First-principles data

TaNbRuN$_{3}$ in Amm2 | GGA-PBEsol | density of states within about 0.2 eV of the Fermi level 0.354 states/eV per atom | Drude plasma energy (mean over directions) 3.321 eV | resistivity times mean free path, ρλ (mean over directions) 17.00 10⁻¹⁶ Ω m²
HgCd$_{6}$SeTe$_{6}$ in R3m | r²SCAN | density 5.930 g/cm³ | mean distance to the nearest neighbour 2.800 Å | lattice constant a 4.603 Å | lattice constant c 78.73 Å | mean distance from the Hg site to its 4 nearest neighbours 2.782 Å
Sr$_{2}$Co$_{2}$GaGe in P4mm | SevenNet-l3i5 (machine-learned potential) | lowest optical phonon at the zone centre (negative if imaginary) 71.73 cm⁻¹
Ca2SiO4 in P21/m | WC | calculated smallest direct gap 4.260 eV
Lu$_{3}$Ni$_{2}$Au in P4/mmm | BEEF-vdW | volume 19.8 Å³/atom
BaLaNi$_{2}$Sb$_{2}$ in P$\bar{3}$m1 | r²SCAN | density 6.789 g/cm³ | mean distance to the nearest neighbour 2.827 Å | lattice constant a 4.395 Å | lattice constant c 9.315 Å | mean distance from the Sb site to its 3 nearest neighbours 2.542 Å
YScAl$_{2}$N$_{4}$ in P2/m | DD-RSH-CAM | calculated band gap 1.99 eV
ZnInGaSe$_{4}$ in I$\bar{4}$ | r²SCAN | lowest optical phonon at the zone centre (negative if imaginary) 70.94 cm⁻¹ | mean electronic relative permittivity 6.810 | long-wavelength refractive index (mean over directions) 2.610
ordered Sr$_{0.75}$Ca$_{0.25}$Te in Cmmm | PBEsol+D3(BJ)-ATM | formation energy -1.75 eV/atom
PtAlGe in F$\bar{4}$3m | r²SCAN | density 9.403 g/cm³ | mean distance to the nearest neighbour 2.566 Å | lattice constant a 5.927 Å | mean distance from the Ge site to its 4 nearest neighbours 2.566 Å
ε-InSe in P-6m2 | M05 | calculated band gap 2.11 eV [measured: band gap 1.31 eV (4 K, near-band-edge photoluminescence peak)]
ordered CsCd$_{0.5}$Zn$_{0.5}$F$_{3}$ in Fm$\bar{3}$m | HSE06 | calculated band gap 5.69 eV